hexagonal B1 Fe6 Si2 (P-62m) was studied in MS-PBEl (remark: doubtful: it includes the strain energy of another functional's geometry), where its formation energy from the elements equals -0.32 eV/atom.
Within PBEsol, trigonal Ru-Co-Ni-Al compound RuCo2NiAl2 (P3m1) is found to have an elastic stiffness constant C44 of 83.35 GPa, a polycrystalline Poisson's ratio ν (Hill average) of 0.300, a polycrystalline longitudinal sound velocity of 6.537 km/s, a transverse wave speed c_T in a polycrystalline solid of 3.491 km/s and a Debye temperature from elastic wave velocities of 512.0 K.
tetragonal strontium rhodium cadmium nitride (Sr2RhCdN) (P4/mmm) was studied in HSE06, where its electronic density of states near the Fermi level (within about 0.2 eV) equals 0.255 states/eV per atom.
K2RuCl6 (P-3m1) was studied in PBEsol+DMFT, where its computed energy band gap equals 0.30 eV.
tetragonal gold zirconium sulfide (Au4ZrS4) (I-42m) was studied in SevenNet-0 (machine-learned potential), where its lowest optical-branch frequency at the BZ center (negative for an imaginary mode) equals -60.21 1/cm.
Ca4Ti3O10 (I4/mmm) was studied in SCAN, where its electron band mass equals 0.63 m₀.
Within GW (G0W0 from PBE), A15 V3Si (Pm-3n) (+1.5% uniaxial strain along [111]) is found to have a computed energy band gap of 0.00 eV. When unstrained V3Si (Pm-3n) is measured, the band gap is 0 eV (a metal, no gap).
hexagonal ruthenium germanide (RuGe) (P6/mmm) was studied in r2SCAN, where its elastic stiffness constant C33 equals 312.9 GPa, its elastic stiffness constant C44 equals 87.59 GPa and its polycrystalline Poisson's ratio ν (Hill average) equals 0.391.
hexagonal Ag-In compound AgIn (P6/mmm) was studied in r2SCAN, where its V/N equals 22.9 A^3/atom.
orthorhombic lanthanum niobium oxide (La3NbO7) (Cmcm) was studied in PBEsol, where its computed energy band gap equals 2.88 eV. Experiment gives La3NbO7 (phase not stated) a band gap of 3.9 eV (powder).
cubic Ta-Co-Cu compound TaCoCu4 (F-43m) was studied in WC (remark: doubtful: it includes the strain energy of another functional's geometry), where its formation energy from the elements equals 0.08 eV/atom.
Within Stillinger-Weber (force field), trigonal Hg8 Se3 Te5 (P3m1) is found to have an elastic stiffness constant C44 of 14.13 GPa, a polycrystalline Poisson's ratio ν (Hill average) of 0.345, a polycrystalline longitudinal sound velocity of 2.850 km/s, a transverse wave speed c_T in a polycrystalline solid of 1.386 km/s and a Debye temperature from elastic wave velocities of 146.7 K.
cubic sodium mercury lead antimonide (NaHgPbSb) (F-43m) was studied in vdW-DF3-opt2, where its V/N equals 28.0 A^3/atom.
CrNi2Al (Fm-3m) was studied in r2SCAN, where its V/N equals 12.1 A^3/atom.
Zr2AgNi3In2 (P-4m2) (-3% uniaxial strain along [001]) was studied in r2SCAN, where its electronic density of states near the Fermi level (within about 0.2 eV) equals 0.636 states/eV per atom and its tension-positive uniaxial stress equals -2.182 GPa.
orthorhombic carbon dioxide (Pnma) (at 1.5 GPa) was studied in r2SCAN+D3(BJ), where its electron band mass equals 0.86 m₀.
orthorhombic Pb3 S1 Se1 Sn1 Te2 (Fmm2) was studied in r2SCAN, where its direction-averaged hole mass m_h (harmonic mean) equals 0.103 m₀.
Within r2SCAN, BaAgNiAl5 (C2/c) is found to have an electronic density of states near the Fermi level (within about 0.4 eV) of 0.300 states/eV per atom and an energy difference ΔE with respect to the Imm2 ordered configuration of -9.843 meV per atom.
Within PBEsol, rhombohedral Al1 As6 In6 Sb1 (R3m) is found to have a V/N of 28.3 A^3/atom.
Within r2SCAN, orthorhombic Pd-Au-Bi compound Pd5AuBi4 (Immm) (at 8 GPa) is found to have an electronic density of states near the Fermi level (within about 0.2 eV) of 0.407 states/eV per atom.
TiMn4Mo5 (P4/mmm) was studied in r2SCAN (remark: doubtful), where its magnetic moment per atom equals 0.48 Bohr magnetons per atom.
Within PET-MAD-S 1.6 (machine-learned potential), tetragonal calcium lanthanum iridium arsenide (CaLaIr4As4) (P4/mmm) (biaxially strained by +4.5% in the (001) plane) is found to have a V/N of 19.3 A^3/atom.
tetragonal barium iridium oxide (Ba2IrO4) (I4/mmm) (biaxially strained by +2% in the (001) plane) was studied in LDA, where its V/N equals 15.1 A^3/atom.
Within HSE06+D3, COS (R3m) (at 3 GPa) (remark: without LO-TO splitting) is found to have a top zone-centre optical mode of 2094 1/cm. In experiments on COS (R3m), the highest zone-centre phonon is 2004 cm⁻¹ (film, 65 K, infrared transmission at normal incidence).